When C2PTaV2 in P6_3/mmc (no spin) is calculated with r2SCAN meta-GGA, the cell volume per atom is 11.1 Å^3/atom.
We ran r²SCAN+rVV10 on CdClIrTe2 in Pca2_1 and found that its cell volume per atom is 23.8 Å^3/atom.
We ran r²SCAN+rVV10 on CsAlSeI2 in Immm and found that its cell volume per atom is 40.0 Å^3/atom.
When Hf11Ge5O32 in P-4 is calculated with HSE06 hybrid DFT, the cell volume per atom is 10.7 Å^3/atom.
We ran r²SCAN+rVV10 on Mg3NiS4 in Pm-3m and found that its cell volume per atom is 16.6 Å^3/atom.
When NaO5PTc in C2/c is calculated with HSE06 hybrid DFT, the cell volume per atom is 11.6 Å^3/atom.
We ran r²SCAN+rVV10 on thallium hafnium bromide (Tl2HfBr6) in P4/mnc and found that its cell volume per atom is 31.4 Å^3/atom.
When As2CsNaSi in Cmme is calculated with DFT (PBE), the cell volume per atom is 31.4 Å^3/atom.
When iron vanadium oxide (FeVO3) in C2/m is calculated with r2SCAN meta-GGA, the cell volume per atom is 10.2 Å^3/atom.
When C7FTl in P3 is calculated with r²SCAN+rVV10, the cell volume per atom is 11.7 Å^3/atom.
We ran r²SCAN+rVV10 on Br2S2TcTi in P-1 and found that its cell volume per atom is 21.7 Å^3/atom.
We ran DFT (PBE) on europium iridium arsenide (EuIr2As2) in I4/mmm and found that its cell volume per atom is 19.8 Å^3/atom.
When barium tin chloride (Ba2SnCl6) in P31m is calculated with r²SCAN+rVV10, the cell volume per atom is 27.5 Å^3/atom.
When hafnium phosphide (Hf3P2) in Pnma is calculated with r2SCAN meta-GGA, the cell volume per atom is 17.9 Å^3/atom. In the lab, it shows a volume of 17.84 Å³/atom (293 K, diffraction).
When anticotunnite Mg2Si is calculated with LAK, the cell volume per atom is 19.2 Å^3/atom. Experimentally, Mg2Si (Fm-3m) has a volume of 21.34 Å³/atom (diffraction).
We ran DFT (PBE) on lithium barium bismuth sulfide (LiBaBiS3) in Cmcm and found that its cell volume per atom is 25.0 Å^3/atom.